{"formula": "Cd1 K2 O4 Ti1", "sg": "I-4", "xc": "DFT-r2SCAN", "a-axis lattice constant [Å]": 5.907, "lattice parameter c [Å]": 7.943, "density ρ [g/cm³]": 3.625, "average nearest-neighbor distance [Å]": 2.094}
{"formula": "HBr phase III", "sg": "Cmc21", "case": "at a pressure of 1 GPa", "xc": "HSE06+D3", "a-axis lattice constant [Å]": 6.138, "unit-cell edge length b [Å]": 5.152, "lattice parameter c [Å]": 5.382, "density ρ [g/cm³]": 3.157, "average nearest-neighbor distance [Å]": 1.443, "shortest H–neighbor distance in the first coordination shell [Å]": 1.443, "experimental value": "HBr (Cmc21): a = 6.12, b = 5.44, c = 5.614 Å (diffraction, on the paper's own axes); HBr (cubic, Fm-3m) at ambient pressure: density 2.78 g/cm³ (100 K)"}
{"formula": "Bi2 O4 Sr1", "sg": "C2/m", "xc": "r2SCAN+D3(BJ)", "a-axis lattice constant [Å]": 19.27, "unit-cell edge length b [Å]": 4.329, "lattice parameter c [Å]": 6.036, "density ρ [g/cm³]": 7.529, "average nearest-neighbor distance [Å]": 2.126, "β angle of the conventional unit cell [°]": 93.91, "experimental value": "a = 19.301, b = 4.356, c = 6.105 Å (X-ray powder diffraction, on the paper's own axes), density 7.392 g/cm³ (from XRD lattice parameters)"}
{"formula": "ZrPdAg", "sg": "I4mm", "xc": "DFT-r2SCAN", "a-axis lattice constant [Å]": 3.507, "lattice parameter c [Å]": 8.763, "density ρ [g/cm³]": 9.413, "average nearest-neighbor distance [Å]": 2.830, "avg. distance from Ag to its 10 NNs [Å]": 2.898}
{"formula": "Ga5 In1 S1 Se5", "sg": "Cm", "case": "at a pressure of 2 GPa", "xc": "r2SCAN+D3(BJ)", "a-axis lattice constant [Å]": 15.68, "unit-cell edge length b [Å]": 3.732, "lattice parameter c [Å]": 11.61, "density ρ [g/cm³]": 5.257, "average nearest-neighbor distance [Å]": 2.415, "shortest Se–neighbor distance in the first coordination shell [Å]": 2.432}
{"formula": "3C-SiC", "sg": "F-43m", "case": "+1% biaxial strain in the (111) plane", "xc": "DFT-r2SCAN", "a-axis lattice constant [Å]": 4.382, "density ρ [g/cm³]": 3.166, "average nearest-neighbor distance [Å]": 1.887, "shortest Si–neighbor distance in the first coordination shell [Å]": 1.887, "largest Si–ligand distance in the first coordination shell [Å]": 1.901, "out-of-plane strain ε_⊥ for the (111) orientation [%]": -0.175, "experimental value": "unstrained SiC (zincblende, F-43m): a = 4.37 Å; unstrained SiC (β, face-centered cubic, F-43m): density 3.22 g/cm³ (X-ray density)"}
{"formula": "ordered Hf0.8Zr0.2S1.2Se0.8", "sg": "P3m1", "xc": "r2SCAN+D3(BJ)", "a-axis lattice constant [Å]": 3.685, "lattice parameter c [Å]": 30.04, "density ρ [g/cm³]": 6.175, "average nearest-neighbor distance [Å]": 2.579}
{"formula": "Zr2IrCo3", "sg": "R-3m", "xc": "DFT-r2SCAN", "a-axis lattice constant [Å]": 4.888, "lattice parameter c [Å]": 12.38, "density ρ [g/cm³]": 10.72, "average nearest-neighbor distance [Å]": 2.596}
{"formula": "Sr2AlNbO6", "sg": "I4/m", "xc": "DFT-PBEsol", "a-axis lattice constant [Å]": 5.486, "lattice parameter c [Å]": 7.774, "density ρ [g/cm³]": 5.551, "average nearest-neighbor distance [Å]": 2.068}
{"formula": "As1 Cs1 F4", "sg": "C2", "xc": "DFT-PBEsol", "remark": "doubtful", "a-axis lattice constant [Å]": 8.311}
{"formula": "As2 In3 N1", "sg": "P3m1", "case": "+3% strain applied along the [0001] axis", "xc": "DFT-PBEsol", "a-axis lattice constant [Å]": 3.992, "lattice parameter c [Å]": 10.38, "density ρ [g/cm³]": 5.891, "average nearest-neighbor distance [Å]": 2.408, "shortest As–neighbor distance in the first coordination shell [Å]": 2.572, "largest As–ligand distance in the first coordination shell [Å]": 2.700}
{"formula": "Ge2 Sn1", "sg": "P-3m1", "case": "+1% (0001) biaxial strain", "xc": "DFT-r2SCAN", "a-axis lattice constant [Å]": 4.275, "lattice parameter c [Å]": 10.34, "density ρ [g/cm³]": 5.358, "average nearest-neighbor distance [Å]": 2.519, "shortest Ge–neighbor distance in the first coordination shell [Å]": 2.463, "largest Ge–ligand distance in the first coordination shell [Å]": 2.633}
{"formula": "Hg5 Mg1 Se4 Te2", "sg": "P3m1", "case": "-1% (0001) biaxial strain", "xc": "DFT-r2SCAN", "a-axis lattice constant [Å]": 4.398, "lattice parameter c [Å]": 21.98, "density ρ [g/cm³]": 7.209, "average nearest-neighbor distance [Å]": 2.685, "shortest Te–neighbor distance in the first coordination shell [Å]": 2.786, "largest Te–ligand distance in the first coordination shell [Å]": 2.839}
{"formula": "Al1 Nb1", "sg": "P21/m", "xc": "DFT-r2SCAN", "a-axis lattice constant [Å]": 2.906, "unit-cell edge length b [Å]": 4.547, "lattice parameter c [Å]": 5.081, "density ρ [g/cm³]": 5.967, "average nearest-neighbor distance [Å]": 2.708, "β angle of the conventional unit cell [°]": 96.31}
{"formula": "Se1 Te2 Zn3", "sg": "Cc", "xc": "DFT-PBEsol", "a-axis lattice constant [Å]": 7.251, "unit-cell edge length b [Å]": 12.56, "lattice parameter c [Å]": 7.247, "density ρ [g/cm³]": 5.658, "average nearest-neighbor distance [Å]": 2.507, "β angle of the conventional unit cell [°]": 109.4}
{"formula": "Bi1 Lu1 O2", "sg": "R-3m", "xc": "DFT-r2SCAN", "a-axis lattice constant [Å]": 3.433, "lattice parameter c [Å]": 20.66, "density ρ [g/cm³]": 9.825, "average nearest-neighbor distance [Å]": 2.281, "avg. distance from Bi to its 2 NNs [Å]": 2.388}
{"formula": "Ga4 Hg1 P4 Se1", "sg": "R3m", "xc": "DFT-r2SCAN", "a-axis lattice constant [Å]": 3.904, "lattice parameter c [Å]": 49.28, "density ρ [g/cm³]": 5.227, "average nearest-neighbor distance [Å]": 2.380}
{"formula": "S2 Te4 Ti3", "sg": "P3m1", "case": "at a pressure of 2 GPa", "xc": "r2SCAN+rVV10", "a-axis lattice constant [Å]": 3.606, "lattice parameter c [Å]": 18.76, "density ρ [g/cm³]": 5.646, "average nearest-neighbor distance [Å]": 2.596, "shortest Ti–neighbor distance in the first coordination shell [Å]": 2.406, "largest Ti–ligand distance in the first coordination shell [Å]": 2.731}
{"formula": "ordered Mg0.5Hg0.5S", "sg": "Cm", "xc": "DFT-HSE06", "a-axis lattice constant [Å]": 13.59, "unit-cell edge length b [Å]": 4.113, "lattice parameter c [Å]": 7.045, "density ρ [g/cm³]": 4.954, "average nearest-neighbor distance [Å]": 2.478, "β angle of the conventional unit cell [°]": 100.3}
{"formula": "Al3 Cu3 Nb1 Ta1", "sg": "P4mm", "case": "-3% (001) biaxial strain", "xc": "DFT-r2SCAN", "a-axis lattice constant [Å]": 3.730, "lattice parameter c [Å]": 8.174, "density ρ [g/cm³]": 7.966, "average nearest-neighbor distance [Å]": 2.602, "shortest Cu–neighbor distance in the first coordination shell [Å]": 2.546, "largest Cu–ligand distance in the first coordination shell [Å]": 2.960}
{"formula": "Ge2 N4 Si1", "sg": "Fd-3m", "case": "+3% (111) biaxial strain", "xc": "DFT-r2SCAN", "a-axis lattice constant [Å]": 8.197, "density ρ [g/cm³]": 5.538, "average nearest-neighbor distance [Å]": 1.879, "shortest Ge–neighbor distance in the first coordination shell [Å]": 2.015, "largest Ge–ligand distance in the first coordination shell [Å]": 2.019, "out-of-plane strain ε_⊥ for the (111) orientation [%]": -0.811}
{"formula": "Al1 Ta1 V1", "sg": "Imma", "xc": "DFT-r2SCAN", "a-axis lattice constant [Å]": 4.965, "unit-cell edge length b [Å]": 5.080, "lattice parameter c [Å]": 7.311, "density ρ [g/cm³]": 9.323, "average nearest-neighbor distance [Å]": 2.653, "avg. distance from Al to its 12 NNs [Å]": 2.754}
{"formula": "B3 K1 S5", "sg": "P1", "case": "-2.4% strain applied along the [010] axis", "xc": "DFT-HSE06", "a-axis lattice constant [Å]": 5.471, "unit-cell edge length b [Å]": 5.913, "density ρ [g/cm³]": 2.031, "average nearest-neighbor distance [Å]": 1.973, "shortest B–neighbor distance in the first coordination shell [Å]": 1.762, "largest B–ligand distance in the first coordination shell [Å]": 1.952}
{"formula": "Ru1 Ta5", "sg": "Cmmm", "case": "+4.5% strain applied along the [100] axis", "xc": "DFT-r2SCAN", "a-axis lattice constant [Å]": 4.858, "unit-cell edge length b [Å]": 13.51, "lattice parameter c [Å]": 3.189, "density ρ [g/cm³]": 15.96, "average nearest-neighbor distance [Å]": 2.728, "shortest Ru–neighbor distance in the first coordination shell [Å]": 2.695}
{"formula": "B6 Ni5 Pt1", "sg": "Cm", "xc": "DFT-r2SCAN", "a-axis lattice constant [Å]": 4.854, "unit-cell edge length b [Å]": 8.405, "lattice parameter c [Å]": 5.645, "density ρ [g/cm³]": 8.328, "average nearest-neighbor distance [Å]": 1.911, "β angle of the conventional unit cell [°]": 106.6}
{"formula": "MgZnO2", "sg": "Pmmn", "case": "+0.75% biaxial strain in the (100) plane", "xc": "DFT-r2SCAN", "a-axis lattice constant [Å]": 2.989, "unit-cell edge length b [Å]": 4.263, "lattice parameter c [Å]": 6.033, "density ρ [g/cm³]": 5.256, "average nearest-neighbor distance [Å]": 2.107, "shortest O–neighbor distance in the first coordination shell [Å]": 2.098}
{"formula": "ErCoZn", "sg": "Imma", "xc": "DFT-PBEsol", "a-axis lattice constant [Å]": 5.207, "unit-cell edge length b [Å]": 5.212, "lattice parameter c [Å]": 6.954, "density ρ [g/cm³]": 10.26, "average nearest-neighbor distance [Å]": 2.634}
{"formula": "Au1 Ca1 Sr2", "sg": "P4mm", "xc": "DFT-r2SCAN", "a-axis lattice constant [Å]": 3.852, "lattice parameter c [Å]": 10.07, "density ρ [g/cm³]": 4.585, "average nearest-neighbor distance [Å]": 3.366}
{"formula": "F5 Fr2 Zn1", "sg": "P4/mmm", "case": "-2% strain applied along the [110] axis", "xc": "DFT-r2SCAN", "a-axis lattice constant [Å]": 6.554, "lattice parameter c [Å]": 4.198, "density ρ [g/cm³]": 5.586, "average nearest-neighbor distance [Å]": 2.227, "shortest Fr–neighbor distance in the first coordination shell [Å]": 3.134, "largest Fr–ligand distance in the first coordination shell [Å]": 3.277}
{"formula": "thortveitite-type Sc2Ge2O7", "xc": "DFT-HSE06", "a-axis lattice constant [Å]": 6.544, "unit-cell edge length b [Å]": 8.719, "lattice parameter c [Å]": 4.923, "density ρ [g/cm³]": 4.208, "average nearest-neighbor distance [Å]": 1.803, "β angle of the conventional unit cell [°]": 102.7}
{"formula": "C3 Si5", "sg": "I-42m", "case": "+1.5% strain applied along the [001] axis", "xc": "DFT-r2SCAN", "a-axis lattice constant [Å]": 4.629, "lattice parameter c [Å]": 9.346, "density ρ [g/cm³]": 2.926, "average nearest-neighbor distance [Å]": 1.970, "shortest C–neighbor distance in the first coordination shell [Å]": 1.922, "largest C–ligand distance in the first coordination shell [Å]": 1.966}
{"formula": "C1 Si6 Sn3", "sg": "Imm2", "xc": "DFT-r2SCAN", "a-axis lattice constant [Å]": 3.908, "unit-cell edge length b [Å]": 3.931, "lattice parameter c [Å]": 28.36, "density ρ [g/cm³]": 4.091, "average nearest-neighbor distance [Å]": 2.345, "shortest Sn–neighbor distance in the first coordination shell [Å]": 2.302}